DFT results

ordered In₀.₅Ga₀.₅Te [I222], (001)-plane biaxial strain: -4.5% by r²SCAN (remark: without LO-TO splitting) → highest Γ-point phonon frequency 216 cm^-1
MnRbSb [P4/nmm], (001)-plane biaxial strain: +3% by TASK (remark: doubtful) → hole eff. mass (directional harmonic avg.) 0.731 m_0
TiPdSi2 [P21/m] by LDA → V/N 14.4 Å^3/atom
chalcopyrite MgSiN₂, (001)-plane biaxial strain: -2.4% by HSE06@PBE → theoretical smallest valence-to-conduction band gap at the same k-point 5.122 eV; vs expt.: MgSiN2 (Pna21): smallest direct gap = 6.35 eV (film, optical transmittance)
ordered Ba₀.₅Sr₀.₅Bi₃ [P4/mmm] by PBEsol → lowest zone-center optical phonon frequency (negative if imaginary) 30.86 cm^-1
ZnP₄ [P2₁/c] by LDA → compression modulus 73 GPa
Ba2ScTaO6 [P4/mmm] by LAK → theoretical smallest valence-to-conduction band gap at the same k-point 1.793 eV; vs expt.: Ba2ScTaO6 (Fm-3m): band gap = 4.66 eV (powder, diffuse reflectance)
MoW₂NbSi₈ [Cmmm] by r²SCAN → V/N 13.7 Å^3/atom